Calculated properties

In the lab, unstrained PtS (tetragonal, P42/mmc) shows a = 3.477 Å and a density of 10.25 g/cm³ (298 K).
Task: estimate the DFT (PBEsol) result for tetragonal PtS (uniaxial [001] strain of -2.25%).
Answer: lattice parameter a 3.510 Å, lattice parameter c 5.930 Å, density ρ 10.32 g/cm3, average nearest-neighbour interatomic distance 2.297 Å, shortest Pt–neighbor distance in the first coordination shell 2.297 Å and largest Pt–ligand distance in the first coordination shell 2.297 Å

Experiment gives InCu2Hf (Fm-3m) a = 6.351 Å (single crystal, single-crystal X-ray diffraction).
Q: What does DFT (PBEsol) give for InCu<sub>2</sub>Hf (Fm-3m)?
A: The lattice parameter a is 6.311 Å, the density ρ is 11.11 g/cm3 and the average nearest-neighbour interatomic distance is 2.733 Å.

When ZnNi (P4/mmm) is measured, a = 2.751, c = 3.211 Å (tetragonal).
Task: estimate the DFT (PBEsol) result for β1-ZnNi (P4/mmm).
Answer: lattice parameter a 2.668 Å, lattice parameter c 3.222 Å, density ρ 8.981 g/cm3 and average nearest-neighbour interatomic distance 2.481 Å

Q: What does DFT (r2SCAN) give for Si2GeSn (Fmm2) (-1.5% uniaxial strain along [010])?
A: The lattice parameter a is 4.059 Å, the lattice constant b is 9.561 Å, the lattice parameter c is 10.39 Å, the density ρ is 4.077 g/cm3, the average nearest-neighbour interatomic distance is 2.443 Å and the shortest Si–neighbor distance in the first coordination shell is 2.382 Å.